DFT results

When the (11-21) facet of hexagonal V3IrAl2 in P6/mmm is calculated with PBEsol, the surface energy per unit area is 2.38 J m-2.

When rhombohedral TiVO3 in R-3 is calculated with r2SCAN+U, the formation energy from the elements is -2.90 eV atom⁻¹.

When the (001) facet of tetragonal Fe7Ga in I4/mmm is calculated with r2SCAN, the surface energy per unit area is 2.04 J m-2.

When SrLaTaO4F2 in P-1 is calculated with r2SCAN, the modulus of rigidity (G) is 51 GPa and the E-modulus is 133 GPa.

We ran r2SCAN on orthorhombic Sc2RuPd in Pmma and found that its V/N is 17.0 A^3/atom.

When the (110) facet of orthorhombic Na2LiBa4AgTe4F4 in P222 is calculated with r2SCAN, the surface energy per unit area is 0.58 J m-2.

When a Li_Zn center in tetragonal PbZn2O4 in P4_122 is calculated with the study of a defect (r2SCAN+rVV10, against HSE06's band edges, with one trapped carrier's self-interaction removed), the dopant formation energy at mid-gap is 1.05 eV.

We ran r2SCAN+rVV10 on trigonal zinc pyroarsenate in P-3 and found that its V/N is 10.6 A^3/atom. In experiments on Zn2As2O7 (C2/c), the volume is 12.13 Å³/atom (240 K, diffraction).